First-principles data

Sr₂IrPt₃Ga₄ (space group P4̄m2, #115) | r2SCAN meta-GGA | volume-normalized absorption cross section of a small nanosphere in water (400–700 nm) 23 μm²/μm³ | volume-normalized absorption cross section of a small nanosphere in water (700–1350 nm) 5.0 μm²/μm³
Cu₃Au₄ (space group C2/m, #12) | r2SCAN meta-GGA | Bader volume averaged over Cu sites 11.8 Å3 | Bader volume averaged over Au sites 18.0 Å3
C₂₄H₁₄ (space group P2₁/c, #14) | r²SCAN+rVV10 | conduction-band effective mass at 18° from [101̄] 1.6 m_e | conduction-band effective mass at 16° from [101] 3.5 m_e | effective mass of electrons along the crystallographic b axis 9.5 m_e
Eu₂Sc₂Sn₂O (space group I4/mmm, #139) | r2SCAN meta-GGA | volume-normalized absorption cross section of a small nanosphere in water (400–700 nm) 18 μm²/μm³ | volume-normalized absorption cross section of a small nanosphere in water (700–1350 nm) 5.5 μm²/μm³
Sc2ZrPdCu2Al3 (space group Amm2) | r2SCAN meta-GGA | Cu 3d orbital occupancy per atom 9.6 | DOS-weighted average of E − EF over occupied Cu 3d states -3.42 eV | Al 3p orbital occupancy per atom 2.5 | DOS-weighted average of E − EF over occupied Al 3p states -2.75 eV
LaPt3AuB (space group P6/mmm) | r2SCAN meta-GGA | reflectance (λ = 450 nm) 50 % | reflectance (λ = 550 nm) 52 % | reflectance (λ = 633 nm) 54 % | reflectance (λ = 650 nm) 54 %
CoFeSe₂ (space group P4̄m2, #115) | r²SCAN+rVV10 | stiffness matrix element C11 83.4 GPa | stiffness matrix element C12 20.3 GPa | stiffness matrix element C13 15.3 GPa | stiffness matrix element C33 31.0 GPa | stiffness matrix element C44 14.5 GPa | stiffness matrix element C66 31.3 GPa
CaNi2Ga (space group R-3m) | r2SCAN meta-GGA | Ni 3d orbital occupancy per atom 9.0 | DOS-weighted average of E − EF over occupied Ni 3d states -1.79 eV | Ga 4s orbital occupancy per atom 1.4 | DOS-weighted average of E − EF over occupied Ga 4s states -7.05 eV | Ga 4p orbital occupancy per atom 2.9 | DOS-weighted average of E − EF over occupied Ga 4p states -2.93 eV
Mg₃Zn₂Ga₉ (space group Immm, #71) | r2SCAN meta-GGA | shortest Ga–Ga bond length 2.52 Å | nearest-neighbour Zn–Ga distance 2.64 Å | nearest-neighbour Mg–Ga distance 3.00 Å | nearest-neighbour Mg–Zn distance 3.02 Å
CsBiCo2Cl8 (space group R-3) | r²SCAN+U+rVV10 | nearest-neighbour Co–Cl distance 2.20 Å | nearest-neighbour Bi–Cl distance 2.72 Å | nearest-neighbour Cs–Cl distance 3.67 Å
RbNbOI4 (space group C2) | r²SCAN+rVV10 | I 5p orbital occupancy per atom 5.3 | normalized first moment of the occupied I 5p projected density of states about the VBM -1.57 eV
Ta₃AsTe₃ (space group P6₃/m, #176) | r2SCAN meta-GGA | nearest-neighbour Ta–As distance 2.67 Å | nearest-neighbour Ta–Te distance 2.75 Å
francisite-type ErCu₃O₂(SeO₃)₂Cl | r²SCAN+U | volume per atom 14 Å3/atom; vs experimental value: volume = 13.80 Å³/atom (293 K, diffraction)
La₆Mg₅Bi (space group Cmmm, #65) | r2SCAN meta-GGA | compression modulus 38 GPa
La4Ru2Zn (space group R-3m), 99Ru Mössbauer spectrum | r2SCAN meta-GGA | isomer shift (IS) at the Ru site relative to Ru metal 0.26 mm/s | nuclear quadrupole coupling constant of ruthenium -0.94 mm/s | main component Vzz of the EFG tensor at Ru -12.2 ×10²¹ V/m² | ηQ(Ru) 0.00
MgBi₂ (space group P4/nmm, #129) | r²SCAN+rVV10 | main component Vzz of the EFG tensor at Mg -1.91 ×10²¹ V/m² | ηQ(Mg) 0.00 | magnitude of CQ(Mg) 9.21 MHz | highest ν_NQR(Mg) 2.76 MHz